- Sr2FeO3F (P4/nmm), spins alternating (001) planes: GGA-PBEsol lattice constant a 3.808 angstrom, c-axis length 13.17 angstrom, ρ_calc 5.184 g/cc, average nearest-neighbor distance 2.160 angstrom [lab value: Sr2FeO3F (P4/nmm): a = 3.864, c = 13.168 Å (293 K, diffraction)]
- MoReS2Se2 (Cm), +0.8% biaxial strain in the (100) plane: PBE+D3(BJ) lattice constant a 12.43 angstrom, b-axis length 3.197 angstrom, c-axis length 5.599 angstrom, ρ_calc 7.617 g/cc, average nearest-neighbor distance 2.430 angstrom, distance from molybdenum to the closest atom in its first coordination shell 2.398 angstrom
- SiCO₄ (P2₁), -2.4% biaxial strain in the (001) plane: GGA-PBEsol lattice constant a 4.370 angstrom, b-axis length 4.166 angstrom, c-axis length 6.293 angstrom, ρ_calc 3.017 g/cc, average nearest-neighbor distance 1.458 angstrom, distance from oxygen to the closest atom in its first coordination shell 1.367 angstrom
- 2H-AgNiO₂ (P6₃/mmc): GGA-PBEsol lattice constant a 2.903 angstrom, c-axis length 12.16 angstrom, ρ_calc 7.429 g/cc, average nearest-neighbor distance 1.969 angstrom [lab value: a = 2.939, c = 12.25 Å (300 K, neutron powder diffraction)]
- GeSi₂N₄ (R3m), at 8 GPa: r²SCAN lattice constant a 5.525 angstrom, c-axis length 13.61 angstrom, ρ_calc 5.118 g/cc, average nearest-neighbor distance 1.826 angstrom, distance from nitrogen to the closest atom in its first coordination shell 1.774 angstrom, longest N bond length in the first coordination shell 1.951 angstrom
- Li₄ZrCO₆ (C2), at 16 GPa: r²SCAN lattice constant a 9.071 angstrom, c-axis length 5.360 angstrom, ρ_calc 3.496 g/cc, average nearest-neighbor distance 1.637 angstrom, average distance from the Zr site to its 5 nearest neighbors 2.016 angstrom
- Zn3SeTe2 (Imm2): GGA-PBEsol lattice constant a 4.197 angstrom, b-axis length 12.58 angstrom, c-axis length 5.917 angstrom, ρ_calc 5.638 g/cc, average nearest-neighbor distance 2.509 angstrom
- antifluorite K₂O, +1.6% uniaxial strain along [111]: GGA-PBEsol lattice constant a 6.357 angstrom, ρ_calc 2.436 g/cc, average nearest-neighbor distance 2.740 angstrom, distance from oxygen to the closest atom in its first coordination shell 2.740 angstrom, longest O bond length in the first coordination shell 2.789 angstrom, mean ε_trans -0.582 % [lab value: unstrained K2O (Fm-3m): density = 2.3 g/cm³ (298 K); unstrained K2O (anti-fluorite, Fm-3m): a = 6.436 Å (298 K)]
- RbCrF₅ (P1): PBE+U lattice constant a 5.653 angstrom, b-axis length 7.859 angstrom, c-axis length 10.59 angstrom
- Ru2CuAl (Pmn21), +4.5% biaxial strain in the (001) plane: GGA-PBEsol lattice constant a 4.518 angstrom, b-axis length 4.758 angstrom, c-axis length 5.116 angstrom, ρ_calc 8.837 g/cc, average nearest-neighbor distance 2.547 angstrom, distance from copper to the closest atom in its first coordination shell 2.544 angstrom
- VN (Fm-3m), at 9 GPa: GGA-PBEsol lattice constant a 4.039 angstrom, ρ_calc 6.546 g/cc, average nearest-neighbor distance 2.020 angstrom, average distance from the V site to its 6 nearest neighbors 2.020 angstrom [lab value: VN (cubic face-centred (γ), Fm-3m) at ambient pressure: a = 4.126 Å (X-ray diffraction); VN (face-centred cubic, Fm-3m) at ambient pressure: density = 6.1 g/cm³]
- Ga3PAs2 (P3m1): GGA-PBE lattice constant a 4.005 angstrom, c-axis length 9.810 angstrom, ρ_calc 4.751 g/cc, average nearest-neighbor distance 2.433 angstrom, distance from phosphorus to the closest atom in its first coordination shell 2.388 angstrom, longest P bond length in the first coordination shell 2.432 angstrom
- Zr₂VRu₃Si₃ (Amm2), -2.4% biaxial strain in the (001) plane: GGA-PBE lattice constant a 3.584 angstrom, b-axis length 10.93 angstrom, c-axis length 6.807 angstrom, ρ_calc 7.732 g/cc, average nearest-neighbor distance 2.513 angstrom, distance from ruthenium to the closest atom in its first coordination shell 2.359 angstrom
- Li2TaNbO6 (C2/m), -1.2% uniaxial strain along [100]: GGA-PBEsol lattice constant a 4.978 angstrom, b-axis length 9.643 angstrom, c-axis length 10.08 angstrom, ρ_calc 5.386 g/cc, average nearest-neighbor distance 1.974 angstrom, distance from niobium to the closest atom in its first coordination shell 1.939 angstrom
- ordered Sn₀.₀₆₂₅Ge₀.₅₆₂₅Si₀.₃₇₅ (P3m1), +1% uniaxial strain along [0001]: GGA-PBE lattice constant a 4.015 angstrom, c-axis length 26.71 angstrom, ρ_calc 4.189 g/cc, average nearest-neighbor distance 2.456 angstrom, distance from germanium to the closest atom in its first coordination shell 2.416 angstrom, longest Ge bond length in the first coordination shell 2.574 angstrom
- Nb2Cr2CN (P4mm), -0.75% biaxial strain in the (001) plane: r²SCAN lattice constant a 3.023 angstrom, c-axis length 7.334 angstrom, ρ_calc 7.824 g/cc, average nearest-neighbor distance 2.073 angstrom, distance from nitrogen to the closest atom in its first coordination shell 2.018 angstrom, longest N bond length in the first coordination shell 2.318 angstrom
- Y₂Al₂GeSi (C2/m): GGA-PBE lattice constant a 15.50 angstrom, b-axis length 4.036 angstrom, c-axis length 10.40 angstrom, ρ_calc 4.576 g/cc, average nearest-neighbor distance 2.769 angstrom, conventional-cell β 132.1 °
- B₆N₅P (P-62m): rev-vdW-DF2 lattice constant a 4.569 angstrom, c-axis length 6.641 angstrom, ρ_calc 2.294 g/cc, average nearest-neighbor distance 1.499 angstrom, distance from nitrogen to the closest atom in its first coordination shell 1.423 angstrom, longest N bond length in the first coordination shell 1.525 angstrom
- ε-Ag₃Sn (Pmmn), +1.5% uniaxial strain along [100]: GGA-PBE lattice constant a 4.962 angstrom, b-axis length 6.047 angstrom, c-axis length 5.202 angstrom, ρ_calc 9.412 g/cc, average nearest-neighbor distance 2.968 angstrom, distance from silver to the closest atom in its first coordination shell 2.960 angstrom [lab value: Ag3Sn (Pmmn): a = 2.99, c = 4.81 Å (on the paper's own axes); unstrained Ag3Sn (Cu3Ti type (oP8), Pmmn): density = 9.93 g/cm³]
- anti-CdCl2-type Cs₂O, +2.4% biaxial strain in the (0001) plane: r²SCAN lattice constant a 4.289 angstrom, ρ_calc 4.487 g/cc, average nearest-neighbor distance 2.878 angstrom, distance from cesium to the closest atom in its first coordination shell 2.878 angstrom, longest Cs bond length in the first coordination shell 2.878 angstrom [lab value: unstrained Cs2O (anti-CdCl2 type, R-3m): a = 4.269 Å, density = 4.6 g/cm³ (powder, directly observed, not X-ray density)]
- Ga₂AlP₃ (I-4m2): GGA-PBEsol lattice constant a 3.854 angstrom, c-axis length 16.33 angstrom, ρ_calc 3.550 g/cc, average nearest-neighbor distance 2.358 angstrom, distance from phosphorus to the closest atom in its first coordination shell 2.356 angstrom, longest P bond length in the first coordination shell 2.362 angstrom
- HoFe₁₀Si₂ (Immm): GGA-PBE lattice constant a 4.732 angstrom, b-axis length 8.280 angstrom, c-axis length 8.332 angstrom
- InGaS2 (P-6m2), -1.2% uniaxial strain along [0001]: PBE+D3(BJ) lattice constant a 3.733 angstrom, c-axis length 15.53 angstrom, ρ_calc 4.405 g/cc, average nearest-neighbor distance 2.441 angstrom, distance from gallium to the closest atom in its first coordination shell 2.382 angstrom, longest Ga bond length in the first coordination shell 2.448 angstrom
- monoclinic BaBiO₃ (C2/m): GGA-PBE lattice constant a 10.75 angstrom, b-axis length 6.213 angstrom, c-axis length 6.263 angstrom, ρ_calc 7.670 g/cc, average nearest-neighbor distance 2.287 angstrom, conventional-cell β 125.3 ° [lab value: a = 6.182, b = 6.136, c = 8.663 Å (monoclinic distorted perovskite, ceramic, 300 K, X-ray powder diffraction, on the paper's own axes); BaBiO3 (orthorhombic): density = 7.88 g/cm³]
- Cu₂InGaO₄ (C2/m), at 2.5 GPa: r²SCAN lattice constant a 11.59 angstrom, b-axis length 3.103 angstrom, c-axis length 5.429 angstrom, ρ_calc 6.460 g/cc, average nearest-neighbor distance 1.889 angstrom, distance from indium to the closest atom in its first coordination shell 2.142 angstrom
- AlB5N6 (Cm): LDA lattice constant a 13.81 angstrom, b-axis length 2.615 angstrom, c-axis length 4.301 angstrom, ρ_calc 3.530 g/cc, average nearest-neighbor distance 1.567 angstrom, conventional-cell β 90.24 °
- GaAl7As8 (C2/m), -0.75% uniaxial strain along [100]: GGA-PBEsol lattice constant a 11.81 angstrom, b-axis length 7.530 angstrom, c-axis length 6.521 angstrom, ρ_calc 4.914 g/cc, average nearest-neighbor distance 2.618 angstrom, distance from aluminum to the closest atom in its first coordination shell 2.609 angstrom
- ordered Sn₀.₁₂₅Si₀.₃₇₅Ge₀.₅ (Amm2), +2.4% biaxial strain in the (010) plane: GGA-PBE lattice constant a 4.164 angstrom, b-axis length 8.063 angstrom, c-axis length 11.81 angstrom, ρ_calc 4.133 g/cc, average nearest-neighbor distance 2.477 angstrom, distance from tin to the closest atom in its first coordination shell 2.621 angstrom
- Mo2S2SeTe (P3m1): rev-vdW-DF2 lattice constant a 3.294 angstrom, c-axis length 13.00 angstrom, ρ_calc 6.288 g/cc, average nearest-neighbor distance 2.495 angstrom, distance from selenium to the closest atom in its first coordination shell 2.542 angstrom, longest Se bond length in the first coordination shell 2.542 angstrom
- Pd₂Ni₆Ge₇Si (Pm), +0.5% biaxial strain in the (001) plane: r²SCAN lattice constant a 5.465 angstrom, b-axis length 3.466 angstrom, c-axis length 11.74 angstrom, ρ_calc 8.225 g/cc, average nearest-neighbor distance 2.353 angstrom, distance from nickel to the closest atom in its first coordination shell 2.234 angstrom
- Mn₃TeO₆ (R-3), +1% biaxial strain in the (0001) plane: GGA-PBE (remark: not the ground state) lattice constant a 9.028 angstrom, c-axis length 10.73 angstrom, ρ_calc 5.109 g/cc, average nearest-neighbor distance 2.012 angstrom, distance from oxygen to the closest atom in its first coordination shell 1.973 angstrom, longest O bond length in the first coordination shell 2.269 angstrom [lab value: unstrained Mn3TeO6 (Mg3TeO6 type, R-3): density = 5.19 g/cm³ (pycnometry); unstrained Mn3TeO6 (R-3): a = 8.867, c = 10.673 Å (293 K, diffraction)]
- Sc2GeHfO7 (Cm): r²SCAN lattice constant a 6.602 angstrom, b-axis length 8.789 angstrom, c-axis length 5.233 angstrom, ρ_calc 5.059 g/cc, average nearest-neighbor distance 1.876 angstrom, conventional-cell β 101.6 °